With r2SCAN, we obtain for Pb4CdTe5 (space group I4/mmm) a mean atomic volume of 33.6 Å³/atom.

With PBEsol, we obtain for Ag2InO4 (space group I41/a) a mean atomic volume of 11.9 Å³/atom.

With r²SCAN+SOC, we obtain for LaPdSi2 (space group Cmcm) a mean atomic volume of 19.7 Å³/atom.

With TM, we obtain for Au4Ag2Sn3 (space group C2/m) a mean atomic volume of 19.4 Å³/atom.

With r2SCAN, we obtain for Pb2ZnS2Se (space group Cmc21) a mean atomic volume of 28.9 Å³/atom.

Calculations on Ru3Ge (space group Fm-3m) with MACE-MPA-0 (machine-learned potential) yield a mean atomic volume of 14.1 Å³/atom.

Calculations on In2O3 (space group Cmc21) ((001) biaxial strain, ε = +3%) with r²SCAN+rVV10 yield a mean atomic volume of 19.3 Å³/atom. Experiment gives unstrained In2O3 (R-3c) a volume of 12.61 Å³/atom (diffraction).

Calculations on CaLaAgSSe2 (space group Cmcm) with PBEsol yield a mean atomic volume of 24.1 Å³/atom.

With MACE-MPA-0 (machine-learned potential), we obtain for Zr2PdAu3 (space group P4mm) a mean atomic volume of 18.8 Å³/atom.

With r2SCAN, we obtain for HfTi2Fe3Ir3Ga3 (space group Imm2) a mean atomic volume of 13.6 Å³/atom.

Calculations on CrSbO4 (space group Cmmm) with SCAN yield a mean atomic volume of 10.8 Å³/atom.

With CHGNet 0.3.0 (machine-learned potential), we obtain for SiSn (space group P-3m1) (uniaxial [11-20] strain of +1%) a mean atomic volume of 27.7 Å³/atom.

Calculations on NiAl2Cu3 (space group Pmmm) with r2SCAN yield a mean atomic volume of 12.0 Å³/atom.

With r2SCAN, we obtain for TlBiSTe (space group R3m) a mean atomic volume of 31.5 Å³/atom.

With r²SCAN+D3(BJ), we obtain for ScSb3Se4Te2 (space group Cm) a mean atomic volume of 28.9 Å³/atom.

Calculations on chalcopyrite CuInS2 (space group I-42d) (at 4.5 GPa) with HSE06 yield a mean atomic volume of 20.2 Å³/atom. Experimentally, CuInS2 (I-42d) at ambient pressure has a volume of 21.04 Å³/atom (diffraction).

With optB88-vdW, we obtain for Ba2PtCu (space group R3m) (-0.75% biaxial strain in the (0001) plane) a mean atomic volume of 36.4 Å³/atom.

With SevenNet-l3i5 (machine-learned potential), we obtain for Pb2BeSnTe4 (space group P2/m) a mean atomic volume of 30.9 Å³/atom.

Calculations on Cu2AuGaSe4 (space group I-42m) ((100) biaxial strain, ε = -2%) with PBEsol yield a mean atomic volume of 21.8 Å³/atom.

Calculations on Sr2ScTaO6 (space group P4/mmm) with PBEsol yield a mean atomic volume of 13.2 Å³/atom.

Calculations on Co3Ga2Sn2 (space group R-3m) with PBEsol yield a mean atomic volume of 14.6 Å³/atom.

Calculations on Pb3P2Se6 (space group P-3) (uniaxial [1-100] strain of -2%) with SevenNet-l3i5 (machine-learned potential) yield a mean atomic volume of 29.5 Å³/atom.

Calculations on TiV3C3 (space group R3m) with r2SCAN yield a mean atomic volume of 10.2 Å³/atom.

With PBEsol, we obtain for cubic perovskite SrNbO3 (space group Pm-3m) (+2% biaxial strain in the (001) plane) a mean atomic volume of 13.4 Å³/atom. Experiment gives unstrained SrNbO3 (Pnma) a volume of 13.07 Å³/atom (diffraction).

Calculations on Nb3VCrN5 (space group R3m) with HSE06 yield a mean atomic volume of 10.1 Å³/atom.

Calculations on V4CoNi3Si4 (space group Pmm2) with PET-OMat-S (machine-learned potential) yield a mean atomic volume of 13.7 Å³/atom.

Calculations on IrPtAg2Al4 (space group P4mm) (uniaxial [100] strain of -1.5%) with r²SCAN+SOC yield a mean atomic volume of 15.1 Å³/atom.

Calculations on In5GaP3Sb3 (space group P3m1) with PBEsol yield a mean atomic volume of 28.9 Å³/atom.

With LDA, we obtain for bcc V (uniaxial [111] strain of +0.75%) a mean atomic volume of 12.6 Å³/atom. Experimentally, unstrained V (Im-3m) has a volume of 13.83 Å³/atom (diffraction).

Calculations on VPtSe3Te (space group C2/m) with rev-vdW-DF2 yield a mean atomic volume of 22.2 Å³/atom.

Calculations on Mg2Cd3S5 (space group I-4m2) with PBEsol+D3(BJ) yield a mean atomic volume of 23.2 Å³/atom.

With SevenNet-l3i5 (machine-learned potential), we obtain for In3Al3P2As4 (space group P3m1) ((0001) biaxial strain, ε = +0.75%) a mean atomic volume of 25.7 Å³/atom.